{"formula": "TaNb2N3", "sg": "P-6m2, hexagonal", "case": "C incorporated on the N sublattice (C_N) (next to 3 Nb and 3 Ta), 16.7% C", "xc": "GGA-PBE", "density of states within about 0.4 eV of the Fermi level [states/eV per atom]": 0.263}
{"formula": "MgCu2TiO4", "sg": "C2/m, monoclinic", "xc": "MACE-MPA-0 (machine-learned potential)", "volume [Å³/atom]": 11.7}
{"formula": "TiPtSi2", "sg": "Pmn2_1, orthorhombic", "case": "(100) slab, 3.6 Å film", "xc": "GGA-PBE", "surface energy [J/m2]": 1.42}
{"formula": "rock-salt NaF", "sg": "Fm-3m", "case": "(001) surface, 9.3 Å film", "xc": "revPBE+D3(BJ)", "surface energy [J/m2]": 0.59}
{"formula": "CoAuIn2Al2", "sg": "R-3m, rhombohedral", "xc": "GGA-PBE", "bulk modulus [GPa]": 73}
{"formula": "Cu3Mg2CdP4", "sg": "P-42m, tetragonal", "xc": "LDA", "density of states within about 0.4 eV of the Fermi level [states/eV per atom]": 0.441}
{"formula": "KNi2Se2", "sg": "I4/mmm, tetragonal", "case": "(100) slab, 7.7 Å film", "xc": "r²SCAN", "density of states within about 0.2 eV of the Fermi level [states/eV per atom]": 0.944}
{"formula": "Pd3PtS4", "sg": "Fmmm, orthorhombic", "xc": "r²SCAN+rVV10", "energy of mixing from PtS and PdS in the P42/mmc structure [meV/atom]": -1.057}
{"formula": "FeCoB2", "sg": "Pmn21", "xc": "GGA-PBE", "magnetic moment [μB/atom]": 0.27}
{"formula": "RuVO4", "sg": "P2_1/c, monoclinic", "case": "(010) slab, 4.8 Å film", "xc": "GGA-PBEsol", "work function [eV]": 5.56}
{"formula": "ilmenite-type lithium niobate", "case": "neutral Nb antisite on the Li site (Nb_Li), 40-atom cell", "xc": "GGA-PBEsol", "net spin moment of the cell [μB]": 1.991}
{"formula": "Sr4SeS3", "sg": "Pm-3m", "xc": "LDA", "longitudinal speed of sound in a polycrystal [km/s]": 5.019, "transverse speed of sound in a polycrystal [km/s]": 2.940, "elastic Debye temperature [K]": 324.9}
{"formula": "InGaAl5As7", "sg": "P1", "case": "neutral As vacancy (site 3 of 7), 28-atom cell, from the pure elements", "xc": "GGA-PBEsol", "remark": "doubtful: it includes the strain energy of another functional's geometry", "formation energy [eV]": 2.85}
{"formula": "zinc silicon nitride", "sg": "R3m, rhombohedral", "case": "neutral Zn antisite on the Si site (Zn_Si), 28-atom cell", "xc": "GGA-PBEsol", "remark": "doubtful", "net spin moment of the cell [μB]": 0.211, "largest spin moment on one atom [μB]": 0.057}
{"formula": "ZrSiC2", "sg": "R3m, rhombohedral", "case": "(11-20) slab, 9.9 Å film", "xc": "revPBE", "ionization potential [eV]": 3.46}
{"formula": "alpha-lithium nitride", "xc": "GGA-PBEsol", "remark": "doubtful", "static dielectric constant": 11.1, "measured": "static permittivity 6 (along c, infrared reflectivity)"}
{"formula": "AgCuAl", "sg": "Imm2", "case": "(100) surface, 6.0 Å film", "xc": "GGA-PBEsol", "work function [eV]": 4.01}
{"formula": "Sc2In2AlGa3O12", "sg": "R3, rhombohedral", "xc": "SevenNet-0 (machine-learned potential)", "shear modulus (Hill average) [GPa]": 66.63, "Young's modulus (Hill average) [GPa]": 176.0, "elastic constant C11 [GPa]": 294.7, "elastic constant C12 [GPa]": 148.9, "elastic constant C13 [GPa]": 98.61, "elastic constant C33 [GPa]": 220.8}
{"formula": "V2B3", "sg": "Cmcm, orthorhombic", "case": "(001) slab, 10.4 Å film", "xc": "r²SCAN", "density of states within about 0.2 eV of the Fermi level [states/eV per atom]": 0.420}
{"formula": "AuCuGe2", "sg": "P-3m1, trigonal", "xc": "GGA-PBE", "density of states within about 0.2 eV of the Fermi level [states/eV per atom]": 0.355, "mean Fermi velocity [10⁵ m/s]": 9.880}
{"formula": "AlYO3", "sg": "P3m1, trigonal", "xc": "LDA", "calculated smallest direct gap [eV]": 3.264}
{"formula": "PbSb2O6-type CaSb2O6", "sg": "P-31m", "case": "(11-20) surface, 8.0 Å film", "xc": "GGA-PBE", "electron affinity [eV]": 5.42}
{"formula": "ZnAlInSe4", "sg": "I-4, tetragonal", "xc": "GGA-PBEsol", "remark": "doubtful: it includes the strain energy of another functional's geometry", "formation energy [eV/atom]": -0.66}
{"formula": "LiAu2", "sg": "P-3m1, trigonal", "case": "neutral Au vacancy (V_Au), under +1.2% of biaxial strain in the (0001) plane ({111} on the underlying cubic axes), 27-atom cell, Li-rich", "xc": "GGA-PBEsol", "formation energy [eV]": 0.54}
{"formula": "In4Si3GeO14", "sg": "R-3m", "xc": "GGA-PBE", "remark": "doubtful: the cell and its end members may not have kept one structure", "energy of mixing from In2Ge2O7 and In2Si2O7 in the Fd-3m structure [meV/atom]": -2.794}
{"formula": "W3GeSi5", "sg": "C2", "case": "(001) surface, 6.6 Å film", "xc": "GGA-PBE", "remark": "doubtful: it includes the strain energy of another functional's geometry", "surface energy [J/m2]": 2.03}
{"formula": "MoSTe", "sg": "Cm", "case": "Sc substituting for Mo (site 1 of 3), 1 in 9", "xc": "GGA-PBE", "remark": "doubtful: it includes the strain energy of another functional's geometry", "substitution energy [eV]": -0.07}
{"formula": "zirconium titanate", "sg": "I-4m2, tetragonal", "case": "(100) slab, 7.8 Å film", "xc": "GGA-PBEsol", "mean distance to the nearest neighbour [Å]": 1.902, "distance between the film's outermost nuclei [Å]": 6.621, "shortest distance between two atoms [Å]": 1.761}
{"formula": "Ba2N", "sg": "R-3m", "case": "(11-20) surface, 7.9 Å film", "xc": "r²SCAN", "remark": "doubtful: it includes the strain energy of another functional's geometry", "surface energy [J/m2]": 0.23}
{"formula": "TaNbRu2", "sg": "P4/mmm, tetragonal", "xc": "GGA-PBE", "bulk modulus [GPa]": 234}
{"formula": "lithium bismuthide", "sg": "P6_3/mmc, hexagonal", "case": "neutral Bi vacancy (V_Bi), 24-atom cell, Li-rich", "xc": "PBE+D4", "remark": "doubtful: it includes the strain energy of another functional's geometry", "formation energy [eV]": 0.91}
{"formula": "ScCd3", "sg": "P6_3/mmc, hexagonal", "xc": "GGA-PBEsol", "density of states within about 0.2 eV of the Fermi level [states/eV per atom]": 0.582}